When a two-dimensional structure of 2H-SnS$_2$ (P$\bar{3}$m1) (1-layer-thick film) is calculated with optB88-vdW, the energy of cleavage is 0.4 J/m².
When barium silver tin sulfide (BaAg$_2$SnS$_4$) (I222) is calculated with HSE06@PBE, the calculated lowest direct band-gap energy E$_{dir}$ is 2.013 eV.
We ran PET-OMAD-S (machine-learned potential) on Al$_3$N$_2$As(11$\bar{2}$0) (P3m1) (8.2 Å thick film) and found that its surface energy γ is 0.5 J/m².
We ran LDA on lanthanum nickel silicide (La$_2$NiSi$_3$) (P$\bar{6}$m2) and found that its near-Fermi-level density of states (DOS, window half-width ≈ 0.4 eV) is 0.706 states/eV per atom.
When a Ta-on-Ti substitution (TaTi) in strontium lead titanium oxide (SrPbTi$_2$O$_6$) (P4mm) (25% Ta substitution) is calculated with PBE (remark: doubtful), the per-atom volume change ΔV/V$_0$ is -1.148 %.
When Zn3CdO4 (P-43m) is calculated with PBE, the enthalpy of formation is -1.3 eV/atom.
We ran PBE+D3(BJ) on K4P3 (Cmcm) and found that its average volume per atom is 29 Å³ per atom. When it is measured, the volume is 29.86 Å³/atom (diffraction).
We ran rev-vdW-DF2 on a two-dimensional structure of graphite (C) (P6$_3$/mmc) (number of layers: 5) and found that its E$_{vac}$ − E$_F$ is 4.5 eV. Experimentally, C (P63/mmc) has a work function of 4.8 eV (film, 7 layers, Kelvin probe force microscopy in ultra-high vacuum).
We ran MACE-MPA-0 (machine-learned potential) on an As-on-Si substitution (AsSi) (next to 4 Pd and 2 Pt) in platinum palladium silicide (PtPdSi$_2$) (P4mm) (1 out of 16) and found that its ΔE$_{sub}$ is 0.9 eV.
We ran r2SCAN+D3(BJ) on a Te-on-I substitution (TeI) (next to 2 Cd) in CdMgBr$_2$I$_2$ (Pmm2) (1 out of 8) and found that its total magnetization of the cell is 1 μ_B and its largest local magnetic moment (spin contribution) is 0.480 μ_B.
We ran PBE on AlPO$_4$(0 0 1) (P2$_1$) (4.5 Å thick film) and found that its E$_{vac}$ − E$_{VBM}$ is 8.2 eV.
When a neutral missing Al atom (VAl) in gallium aluminum indium oxide (Ga$_2$AlInO$_6$) (R3) (supercell size: 40 atoms) is calculated with PBEsol, the total magnetization of the cell is 3 μ_B and the largest local magnetic moment (spin contribution) is 0.285 μ_B.
When VO2 (Pnma) is calculated with PBEsol, the net magnetic moment μ is 0.3 μB/atom.
We ran PBEsol on Cl substituting for C in Ca2Si3C (R32) (1 in 4) (remark: doubtful: it includes the strain energy of another functional's geometry) and found that its ΔE$_{sub}$ is -1.6 eV.
We ran HSE06@PBE on a neutral missing S atom (VS) in antifluorite Rb$_2$S (Fm$\bar{3}$m) (supercell size: 24 atoms) and found that its calculated largest energy gap near the Fermi level is 1.998 eV and its calculated ε(lowest unoccupied) − ε(highest occupied) is 0.806 eV.
We ran r²SCAN on YCoGa5 (P4/mmm) and found that its near-Fermi-level density of states (DOS, window half-width ≈ 0.4 eV) is 0.292 states/eV per atom.